First-principles data

MoNb2ReSe8 (P3m1)
functional: DFT-HSE06
remark: doubtful: it includes the strain energy of another functional's geometry
formation energy per atom: -0.7 eV/atom

Cu2Ni (Cmcm)
functional: BLYP
remark: doubtful: it includes the strain energy of another functional's geometry
formation energy per atom: 0.1 eV/atom

ordered Ba0.5Sr0.5SnH6 (R-3m)
functional: SevenNet-0 (machine-learned potential)
formation energy per atom: -0.1 eV/atom

AlPbTe3 (P-31m)
functional: r²SCAN+D3(BJ)
formation energy per atom: -0.2 eV/atom

Hf3ZrC2 (C2/m)
functional: DFT-PBEsol
formation energy per atom: -0.7 eV/atom

AlSiTe3 (C2/m)
functional: DFT (LDA)
remark: doubtful: it includes the strain energy of another functional's geometry
formation energy per atom: -0.2 eV/atom

PtSi4Ti2Zr (Pm)
functional: AM05
remark: doubtful: it includes the strain energy of another functional's geometry
formation energy per atom: -0.7 eV/atom

Ta3V5 (P4/mmm)
functional: DFT-PBEsol
formation energy per atom: 0.0 eV/atom

InNi3 (I4/mmm)
functional: SCAN
remark: doubtful: it includes the strain energy of another functional's geometry
formation energy per atom: 0.0 eV/atom
lab value: InNi3 (P63/mmc): formation enthalpy -47.1 kJ/mol, or -0.122 eV per atom (at 298 K)

CMgTi2 (R-3m)
functional: PET-OMat-S (machine-learned potential)
formation energy per atom: -0.5 eV/atom

AlCo3Fe2 (P-3m1)
functional: DFT-PBEsol
formation energy per atom: -0.2 eV/atom

Al5TaTi6 (P2/m)
functional: DFT-r2SCAN
formation energy per atom: -0.4 eV/atom

Pd8Al (I4/mmm)
functional: PET-OMat-S (machine-learned potential)
formation energy per atom: -0.3 eV/atom

GeSiTa (P3112)
functional: DFT-r2SCAN
formation energy per atom: -0.3 eV/atom

AlAsB2N2 (Fmm2)
functional: r²SCAN+rVV10
formation energy per atom: -0.6 eV/atom

Cs2LaO6Ru (Fm-3m)
functional: SCAN
formation energy per atom: -1.9 eV/atom

Sr2Y2O5 (P4/mmm)
functional: SevenNet-l3i5+D3(BJ) (machine-learned potential)
formation energy per atom: -3.1 eV/atom

ordered Nb0.8Ta0.2C (I4/m)
functional: MS0
remark: doubtful: it includes the strain energy of another functional's geometry
formation energy per atom: -0.5 eV/atom

Al4BP5 (R3m)
functional: DFT-HSE06
formation energy per atom: -0.5 eV/atom

Ni2RhTa (P4/mmm)
functional: RPA@PBEsol
remark: doubtful: it includes the strain energy of another functional's geometry
formation energy per atom: -0.4 eV/atom

Ag3Ba2Sn3SrY3 (Imm2)
functional: DFT-HSE06
formation energy per atom: -0.5 eV/atom

Gd2InNi2 (P4/mbm)
functional: PET-OMat-S (machine-learned potential)
formation energy per atom: -0.5 eV/atom

GeS2Te2Ti (P-3m1)
functional: BEEF-vdW
formation energy per atom: -0.4 eV/atom

Pt2Si3 (P63/mmc)
functional: AM05
formation energy per atom: -0.6 eV/atom